Calculated properties

| crystal | symmetry | case | theory | remark | net magnetization [μB/atom] | measured |
|---|---|---|---|---|---|---|
| Li2CoCl4 | Cmmm | +1.6% uniaxial strain along [100], other dimensions held | PBEsol | - | 0.43 | unstrained Li2CoCl4 (Cmmm): saturation moment per atom 0.34 μB (powder, in a saturating field, 2.5 K, SQUID magnetisation at 70 kOe) |
| NbCoCu | Imma | -1.6% biaxial strain in the (001) plane | r2SCAN | - | 0.55 | - |
| Bi2RuAlO6 | P4/mmm | - | PBE | doubtful | 0.07 | - |
| Ag₂VCrO₄ | P2/c | - | r2SCAN | - | 0.00 | - |
| calcite-type CrBO₃ | - | ferromagnetic | PW91 | - | 0.60 | - |
| TaCo₆In | P6₃/mmc | - | PBE | - | 0.73 | - |
| Ni₂Ge | P6₃/mmc | lattice parameters set to Pd₂Ge values | LDA | - | 0.00 | - |
| MgFeO₃ | R3̄ | (0001)-plane biaxial strain: +4.5% | PBE | - | 0.40 | - |
| La₂FeAlO₆ | R3̄ | - | PBE | - | 0.50 | - |
| MnFePtNi₅ | Pmm2 | lattice parameters set to MnFeCoNi₅ values | PBEsol | - | 1.17 | - |
| TaCo₂ | Fd3̄m | - | r2SCAN | - | 1.04 | - |
| EuAl₂Si₂ | P3̄m1 | under uniaxial strain of +1.5% in the [0001] direction | LDA | - | 1.40 | unstrained EuAl2Si2 (P-3m1): saturation moment per atom 1.4 μB (single crystal, in a saturating field, 2 K, SQUID magnetisation) |
| NaLaVO₄ | I4mm | alternating spin-up and spin-down (101) planes | PBE | - | 0.00 | - |
| TaNb3Co8 | R3m | - | LDA | - | 0.01 | - |
| Pb₂MnHgO₄ | P4/mmm | - | RPBE | - | 0.00 | - |
| NaMnTi3O8 | Cm | - | PBE+U | - | 0.31 | - |